Calculated properties

Within r2SCAN meta-GGA, rhombohedral Pb$_{4}$S$_{2}$Se$_{3}$Sn (R$\bar{3}$m) is found to have a lattice parameter a of 4.289 Å, a c-axis length of 52.54 Å, a crystallographic density D$_{x}$ of 7.430 g/cm3, a mean nearest-neighbor separation of 3.011 Å, a minimum first-shell distance around Pb of 2.997 Å and a first-shell Pb bond distance (max.) of 3.082 Å.
Within HSE06+D3, monoclinic Ga$_{4}$In$_{2}$SeTe$_{5}$ (Cm) is found to have a lattice parameter a of 17.87 Å, a lattice parameter b of 4.111 Å, a c-axis length of 10.67 Å, a crystallographic density D$_{x}$ of 5.355 g/cm3, a mean nearest-neighbor separation of 2.607 Å and a β (conventional cell) of 104.2 degrees.
Within r2SCAN meta-GGA, rhombohedral AuCa$_{2}$IO$_{2}$ (R$\bar{3}$m) ((10$\bar{1}$0) plane strained biaxially by +0.75%) is found to have a lattice parameter a of 3.874 Å, a c-axis length of 29.96 Å, a crystallographic density D$_{x}$ of 5.540 g/cm3, a mean nearest-neighbor separation of 2.329 Å, a minimum first-shell distance around O of 2.019 Å and a first-shell O bond distance (max.) of 2.019 Å.
Within r²SCAN+rVV10, monoclinic rhenium oxide tetrafluoride (ReOF$_{4}$) (C2/c) is found to have a lattice parameter a of 18.23 Å, a lattice parameter b of 5.490 Å, a c-axis length of 14.29 Å, a crystallographic density D$_{x}$ of 5.646 g/cm3, a mean nearest-neighbor separation of 1.799 Å and a β (conventional cell) of 113.7 degrees. In the lab, it shows a = 19.01, b = 5.57, c = 14.72 Å (single crystal, single-crystal diffraction, on the paper's own axes).
orthorhombic CGeSi (Ima2) (9 GPa) was studied in r2SCAN meta-GGA, where its lattice parameter a equals 2.567 Å, its lattice parameter b equals 5.079 Å, its c-axis length equals 11.67 Å, its crystallographic density D$_{x}$ equals 4.923 g/cm3 and its mean nearest-neighbor separation equals 1.836 Å.
Within r2SCAN meta-GGA, tetragonal Ga$_{2}$MgTi (P4/mmm) is found to have a lattice parameter a of 4.075 Å, a c-axis length of 3.896 Å, a crystallographic density D$_{x}$ of 5.432 g/cm3 and a mean nearest-neighbor separation of 2.819 Å.
Within r2SCAN meta-GGA, Al4Ga2LuP7 (Imm2) (at 2 GPa) is found to have a lattice parameter a of 3.883 Å, a lattice parameter b of 3.885 Å, a c-axis length of 39.09 Å, a crystallographic density D$_{x}$ of 3.600 g/cm3, a mean nearest-neighbor separation of 2.375 Å and a minimum first-shell distance around Ga of 2.358 Å.
orthorhombic Ge$_{2}$SeSnTe$_{2}$ (Immm) was studied in r2SCAN meta-GGA, where its lattice parameter a equals 4.235 Å, its lattice parameter b equals 5.979 Å, its c-axis length equals 12.71 Å, its crystallographic density D$_{x}$ equals 6.171 g/cm3 and its mean nearest-neighbor separation equals 2.938 Å.
tetragonal Co$_{4}$PSi$_{3}$Y$_{2}$ (P4mm) (ε_[110] = +2%, uniaxial) was studied in r2SCAN meta-GGA, where its lattice parameter a equals 3.905 Å, its c-axis length equals 9.443 Å, its crystallographic density D$_{x}$ equals 6.099 g/cm3, its mean nearest-neighbor separation equals 2.395 Å, its minimum first-shell distance around P equals 2.226 Å and its first-shell P bond distance (max.) equals 2.457 Å.
Within r2SCAN meta-GGA, orthorhombic ordered InP$_{0.25}$As$_{0.25}$Sb$_{0.5}$ (Aem2) (0.5 GPa) is found to have a lattice parameter a of 8.874 Å, a lattice parameter b of 8.852 Å, a c-axis length of 12.47 Å, a crystallographic density D$_{x}$ of 5.484 g/cm3, a mean nearest-neighbor separation of 2.648 Å and a minimum first-shell distance around As of 2.634 Å.
Within GGA-PBEsol, dhcp cobalt metal (ferromagnetic) is found to have a lattice parameter a of 2.453 Å, a c-axis length of 7.946 Å, a crystallographic density D$_{x}$ of 9.452 g/cm3 and a mean nearest-neighbor separation of 2.440 Å. Experiment gives Co (hexagonal, P63/mmc) a density of 8.86 g/cm³ (single crystal, 298 K).
Within r2SCAN meta-GGA, trigonal NbV$_{5}$ (P$\bar{3}$m1) (ε_[0001] = +2%, uniaxial) is found to have a lattice parameter a of 4.272 Å, a c-axis length of 5.372 Å, a crystallographic density D$_{x}$ of 6.798 g/cm3, a mean nearest-neighbor separation of 2.591 Å, a minimum first-shell distance around Nb of 2.640 Å and a first-shell Nb bond distance (max.) of 2.686 Å.
Within r2SCAN meta-GGA, orthorhombic CoFe$_{3}$ (Immm) ((010) plane strained biaxially by +1.5%) is found to have a lattice parameter a of 2.875 Å, a lattice parameter b of 3.970 Å, a c-axis length of 8.208 Å, a crystallographic density D$_{x}$ of 8.028 g/cm3, a mean nearest-neighbor separation of 2.452 Å and a minimum first-shell distance around Fe of 2.451 Å.
Within HSE06 hybrid DFT, rhombohedral ordered Hg$_{0.25}$Cd$_{0.75}$Se$_{0.5}$Te$_{0.5}$ (R3m) ((10$\bar{1}$0) plane strained biaxially by -3%) is found to have a lattice parameter a of 4.569 Å, a c-axis length of 42.73 Å, a crystallographic density D$_{x}$ of 6.332 g/cm3, a mean nearest-neighbor separation of 2.684 Å, a minimum first-shell distance around Te of 2.769 Å and a first-shell Te bond distance (max.) of 2.807 Å.
Fe2Co (P-3m1) (+1.2% biaxial strain in the (0001) plane) was studied in GGA-PBEsol, where its lattice parameter a equals 4.002 Å, its c-axis length equals 2.418 Å, its crystallographic density D$_{x}$ equals 8.448 g/cm3, its mean nearest-neighbor separation equals 2.418 Å, its minimum first-shell distance around Co equals 2.418 Å and its first-shell Co bond distance (max.) equals 2.443 Å.
Within GGA-PBEsol, rhombohedral Cr$_{3}$Ge$_{2}$Mo$_{3}$ (R32) is found to have a lattice parameter a of 6.706 Å, a c-axis length of 8.185 Å, a crystallographic density D$_{x}$ of 9.207 g/cm3 and a mean nearest-neighbor separation of 2.425 Å.